Simulation summary

1. FeIr2Ni4Ge (space group Pmmm), under -0.5% of biaxial strain in the (100) plane (on the ordered crystal's own axes): DFT-PBE density of states within about 0.4 eV of the Fermi level 0.905 states/eV per atom, spin polarisation near the Fermi level -16.73 %, largest spin moment on one atom 2.863 μB
2. WS2 (space group P63/mmc), sheet, 2 layers: PBE+D3(BJ) computed band gap 1.4 eV; vs observed: WS2 (P63/mmc): band gap 2.43 eV (film, 1 layer, UPS and inverse photoemission)
3. MgZnF4 (space group P-42_1m), (1 0 0)-oriented surface, 7.1 Å film: DFT (LDA) electron affinity 4.9 eV
4. matlockite (PbFCl), (1 0 0)-oriented surface, 4.1 Å film: HSE06@PBE computed band gap 4.8 eV; vs observed: bulk PbFCl (P4/nmm): band gap 5.2 eV (single crystal, reflection spectroscopy)